Computed values

| Compound | Symmetry | System | experiment | Functional | Remark | Result |
|---|---|---|---|---|---|---|
| anti-bixbyite Mg3Sb2 | - | - | Mg3Sb2 (trigonal CaAl2Si2-type, P-3m1): bulk modulus 38 GPa (300 K, equation of state fit to powder XRD) | r2SCAN+rVV10 | - | bulk modulus 43 GPa |
| monoclinic Ca7Sc16VSe32 | C2/m, no. 12 | - | - | HSEsol | the magnetic order is undecided | largest atomic moment 2.59 μB; magnetisation 0.03 T |
| ZnC2S2O6F6 | R-3 | - | - | r2SCAN+rVV10 | - | formation energy -1.6 eV/atom |
| monoclinic LiBa2In3 | Cm, no. 8 | - | - | r2SCAN+rVV10 | - | volume 32 Å³/atom |
| tetragonal AgCu2TaSe4 | P-42m, no. 111 | (1 0 1) facet | - | r2SCAN meta-GGA | - | surface energy 0.5 J/m2 |
| monoclinic Gd2Mo3O12 | - | - | - | r2SCAN meta-GGA | - | bulk modulus 76 GPa |
| ScTa5C5 | C2/m | - | - | r2SCAN meta-GGA | - | formation energy -0.8 eV/atom |
| Ba2In2O5 | Ima2 | - | - | HSE06 with spin-orbit coupling where it matters, at 300 K | - | density-of-states mass of the electrons in HSE06 0.29 mₑ |
| triclinic KTi5Te10 | P-1, no. 2 | - | - | r2SCAN+rVV10 | the magnetic order is undecided | magnetic moment 0.1 μB/atom |
| orthorhombic YTiNbO6 | Pna21, no. 33 | neutral vacancy on the oxygen sublattice, μ_O at the O-rich limit | - | r2SCAN+U | - | formation energy 6.2 eV |
| tetragonal BaAu2O4 | I41/a, no. 88 | - | - | HSE06 hybrid DFT | - | calculated least direct gap 3.12 eV; calculated band gap with spin-orbit coupling 3.02 eV |
| trigonal Ti3Tc2Pd | P-3m1, no. 164 | (11-20) facet | - | r2SCAN meta-GGA | - | surface energy 2.5 J/m2 |